First-principles data

crystal, space group, system, experiment, method, remark, result
Al1 As1 In1 Sb1, R3m, [0001] axis strained uniaxially by -1.5%, -, PET-OMAD-S (machine-learned potential), -, volume per atom 28.4 Å³/atom
C3 Ge3 Si5 Sn1, P3m1, -, -, DFT-PBE, doubtful: it includes the strain energy of another functional's geometry, E_f 0.37 eV atom⁻¹
B2 Ga3 In1 P6, P-4m2, -, -, DFT-PBEsol, -, E_f -0.15 eV atom⁻¹
Al1 Cu4 In3 O8, C2/m, under biaxial strain of +1.5% in the (001) plane, -, SevenNet-l3i5 (machine-learned potential), -, strain energy 4.287 meV/atom; ⟨σ∥⟩ (tension positive) 3.458 GPa
Si-II, -, "uniaxial ε_[110] = +2.4%, ε⊥ = 0", -, PET-OMAD-S (machine-learned potential), -, lowest Γ-point phonon frequency excluding acoustic modes (imaginary reported as negative) 135.3 1/cm
Hf1 S2 Se2 Sn1, Cm, under biaxial strain of +1.6% in the (001) plane, -, DFT-PBEsol, -, strain energy 2.770 meV/atom; ⟨σ∥⟩ (tension positive) 1.191 GPa
Co1 Cu3, P4/mmm, -, -, DFT (r2SCAN), -, average DOS within approximately ±0.2 eV of the Fermi level 0.384 states/eV per atom; Fermi-surface average of vF 5.882 10⁵ m/s; spin polarization P close to the Fermi level -23.67 %; largest atomic spin magnetic moment 1.955 μ_B
wurtzite GaSb, P63mc, -2% biaxial strain in the (10-10) plane, "unstrained GaSb (zinc blende, F-43m): highest zone-centre phonon = 225.6 cm⁻¹ (Raman scattering)", PET-OMat-S (machine-learned potential), without LO-TO splitting, highest-frequency Γ mode without LO–TO splitting 217 1/cm
hcp Ni, P63/mmc, -, "Ni (Fm-3m): ordered moment = 0.62 μB (for Ni, neutron scattering)", rSCAN, -, average DOS within approximately ±0.2 eV of the Fermi level 1.864 states/eV per atom; spin polarization P close to the Fermi level -85.26 %; largest atomic spin magnetic moment 0.732 μ_B
Heusler AuCuZn2, Fm-3m, [111] axis strained uniaxially by -2%, -, DFT-PBE, -, computed VBM–CBM gap 0.00 eV
Hf1 Mg1 O6 Sc2, R-3, at p = 3 GPa, -, PBE0+D3(BJ), -, computed VBM–CBM gap 6.97 eV
CsRbSnI6, P4/nmm, -, -, MACE-MPA-0 (machine-learned potential), -, E_f -1.07 eV atom⁻¹
ordered Sr0.5Ca0.5O, R-3m, -, -, DFT-PBE, -, E_f -2.81 eV atom⁻¹
ordered Mg0.5Zn0.5O, P3m1, under biaxial strain of +1% in the (0001) plane, -, DFT-PBEsol, -, εzz (z normal to the (0001) plane) -1.203 %
Hf2 N3 Ti1, C2/m, [001] axis strained uniaxially by +3.6%, -, PET-OMAD-S (machine-learned potential), -, volume per atom 10.9 Å³/atom
ordered HgSe0.5Te0.5, P2, -, -, DFT-PBEsol, -, E_f -0.13 eV atom⁻¹
ordered In0.5Ga0.5As, P3m1, -, -, DFT (r2SCAN), -, G_VRH 34.67 GPa; polycrystalline Young's modulus (Hill) 87.55 GPa; elastic stiffness constant C11 109.5 GPa; elastic stiffness constant C12 41.42 GPa; elastic stiffness constant C13 29.00 GPa; elastic stiffness constant C33 135.6 GPa
W2Mn3Si, P63/mmc, spins alternating (0001) planes, -, DFT-PBEsol, -, mass density 12.53 g/cm3; mean nearest-neighbour distance 2.457 Å
CdGa2O4, R3m, -, -, DFT-PBEsol, without LO-TO splitting, highest-frequency Γ mode without LO–TO splitting 669 1/cm
Co1 Ir1 Ru1 W1, Pmmm, with the lattice vectors of NbRuIrCo, -, DFT-PBEsol, -, net magnetic moment μ 0.00 μ_B/atom
ordered InP0.4As0.6, R3m, -, -, PET-OMat-S (machine-learned potential), -, E_f -0.23 eV atom⁻¹
Al1 Cu1, Pm-3m, -, -, MACE-MPA-0 (machine-learned potential), -, elastic stiffness constant C11 105.9 GPa; elastic stiffness constant C12 118.8 GPa; elastic stiffness constant C44 59.90 GPa
Au1 Co1 In3, P3m1, -, -, MACE-MPA-0 (machine-learned potential), -, K0 86 GPa
zinc-blende AlP, F-43m, "uniaxial ε_[110] = +1.6%, ε⊥ = 0", "unstrained AlP (F-43m): refractive index = 2.95 (at the band-gap energy); unstrained AlP (cubic, F-43m): electronic permittivity = 7.6", DFT (r2SCAN), -, lowest Γ-point phonon frequency excluding acoustic modes (imaginary reported as negative) 427.9 1/cm; ⟨ε∞⟩ 7.347; direction-averaged n(0) 2.711
BeIn2P2S, P-6m2, -, -, DFT-PBE, -, volume per atom 23.3 Å³/atom
Al2 Ni1 Pt1, P2_1, under biaxial strain of -0.8% in the (010) plane, -, SCAN, -, computed VBM–CBM gap 0.00 eV
Ir1 Mn1 Pb2 Y2, P-4m2, -, -, PET-OMat-S (machine-learned potential), -, lowest Γ-point phonon frequency excluding acoustic modes (imaginary reported as negative) 28.35 1/cm
Ge1 O6 Si2, C222, -, -, DFT-PBE, -, electron band mass 0.54 mₑ
antifluorite Mg2Pb, -, [001] axis strained uniaxially by -3%, -, EAM (force field), -, lowest Γ-point phonon frequency excluding acoustic modes (imaginary reported as negative) 151.2 1/cm
YScAlN3, P3m1, -, -, PET-OMat-S+D3(BJ) (machine-learned potential), -, lowest Γ-point phonon frequency excluding acoustic modes (imaginary reported as negative) 147.0 1/cm
CuBiTeSe, Pmc21, +1% biaxial strain in the (100) plane, -, DFT-PBE, doubtful, average DOS within approximately ±0.2 eV of the Fermi level 0.094 states/eV per atom
SnGeTe4, Cmc21, -, -, rev-vdW-DF2, -, mass density 6.266 g/cm3; mean nearest-neighbour distance 2.815 Å; a 4.254 Å; lattice parameter b 14.66 Å; lattice constant c 11.93 Å; ⟨d⟩ from the Sn site to its 8 NNs 3.265 Å